Computed values

PBEsol predicts that Pb1 S1 Se1 Sn1 (R3m) (under uniaxial strain of +0.8% in the [1-100] direction) (remark: doubtful: the cells may differ in a second way, such as a distortion that only some of them made, so their differences needn't come from the stated change; without LO-TO splitting) has a top optical phonon of 224 cm-1.
HSE06 predicts that Ag1 La1 O3 (Ama2) (remark: without LO-TO splitting) has a top optical phonon of 636 cm-1.
PET-OMat-S (machine-learned potential) predicts that Ca2YS3 (P-3m1) (+3% uniaxial strain along [0001], other dimensions held) (remark: without LO-TO splitting) has a top optical phonon of 282 cm-1.
PBEsol gives Cd1 Na2 O2 (I4/mmm) (remark: without LO-TO splitting) a top optical phonon of 625 cm-1.
PBEsol+D3 gives Ca1 Cl1 I1 (C2/m) (pressurized to 1 GPa) (remark: without LO-TO splitting) a top optical phonon of 254 cm-1.
PBEsol predicts that In2 Mg1 Te4 (P-42m) (remark: without LO-TO splitting) has a top optical phonon of 262 cm-1.
MACE-MPA-0 (machine-learned potential) gives B2 Hf1 Pt2 (I4/mmm) (remark: without LO-TO splitting) a top optical phonon of 656 cm-1.
MACE-MPA-0 (machine-learned potential) gives Ag2 Ca1 Ga1 S4 (I-42m) (remark: without LO-TO splitting) a top optical phonon of 316 cm-1.
rVV10 gives Hf1 Se2 Ta1 Te2 (P-3m1) (remark: without LO-TO splitting) a top optical phonon of 217 cm-1.
r2SCAN gives Fe1 Ge2 (I4/mcm) (pressurized to 9 GPa) (remark: without LO-TO splitting) a top optical phonon of 357 cm-1.
PBEsol predicts that C1 Cu6 Mg2 (Fm-3m) (remark: doubtful: two programs disagree under PBEsol; without LO-TO splitting) has a top optical phonon of 553 cm-1.
PBEsol predicts that LiVCoAl (F-43m) (-2.4% biaxial strain in the (001) plane) (remark: without LO-TO splitting) has a top optical phonon of 548 cm-1.
vdW-DF3-opt1 predicts that Ta3 Tl1 (P4/mmm) (pressurized to 3 GPa) (remark: without LO-TO splitting) has a top optical phonon of 185 cm-1.
PBEsol gives Al1 As2 B1 (P-4m2) ((100)-plane biaxial strain: -1%) (remark: without LO-TO splitting) a top optical phonon of 629 cm-1.
PET-MAD-S 1.6 (machine-learned potential) gives Ba1 Y1 Zn1 (P4/mmm) (remark: without LO-TO splitting) a top optical phonon of 142 cm-1.
r2SCAN predicts that Mo1 Ru2 Ti3 (P4/mmm) (remark: without LO-TO splitting) has a top optical phonon of 354 cm-1.
r2SCAN predicts that Ag1 La1 Mo2 O8 (I-4) ((001)-plane biaxial strain: +1.5%) (remark: without LO-TO splitting) has a top optical phonon of 893 cm-1.
HSE06+D3(BJ) predicts that O1 S2 Sc2 (Cmc2_1) (remark: without LO-TO splitting) has a top optical phonon of 511 cm-1.
PET-MAD-S 1.6 (machine-learned potential) predicts that Al4 Nb1 Ti1 (F-43m) (remark: without LO-TO splitting) has a top optical phonon of 577 cm-1.
PBEsol+SOC gives AlB2-type NbB2 (P6/mmm) (ε_biax = +1.6% in the (10-10) plane, all other strains zero) (remark: without LO-TO splitting) a top optical phonon of 795 cm-1.
PBEsol gives Al1 Ge5 Ni4 Rh2 (I4/mmm) (remark: without LO-TO splitting) a top optical phonon of 303 cm-1.
PET-MAD-S 1.6 (machine-learned potential) predicts that C3 W4 (Cmmm) (remark: without LO-TO splitting) has a top optical phonon of 756 cm-1.
rVV10 predicts that monoclinic NO2 (remark: without LO-TO splitting) has a top optical phonon of 1677 cm-1. Experimentally, NO2 (Im-3) has a highest zone-centre phonon of 1724 cm⁻¹ (Raman).
HSE06 gives Cd4ZnSTe4 (R3m) (remark: without LO-TO splitting) a top optical phonon of 271 cm-1.
PBEsol gives Pb5Ge2S5Se2 (R3m) (remark: without LO-TO splitting) a top optical phonon of 239 cm-1.
r2SCAN predicts that Al3 Bi3 Cd3 S2 Se1 (Cm) (remark: without LO-TO splitting) has a top optical phonon of 396 cm-1.
HSE06 predicts that In1 Pd2 Pt1 (P4/mmm) (remark: without LO-TO splitting) has a top optical phonon of 193 cm-1.
PET-OMat-S (machine-learned potential) predicts that KBaTa2O6 (Fm-3m) (remark: without LO-TO splitting) has a top optical phonon of 794 cm-1.
r2SCAN predicts that Mg1 Te1 (R3m) (pressurized to 0.5 GPa) (remark: without LO-TO splitting) has a top optical phonon of 276 cm-1.
PET-OMAD-S (machine-learned potential) gives Sc2PdCu (P4/mmm) (remark: without LO-TO splitting) a top optical phonon of 259 cm-1.
r2SCAN predicts that Cd1 Te5 Zn4 (P3m1) (remark: without LO-TO splitting) has a top optical phonon of 200 cm-1.
r2SCAN gives B2 MnRh ((110)-plane biaxial strain: +0.8%) (remark: without LO-TO splitting) a top optical phonon of 234 cm-1.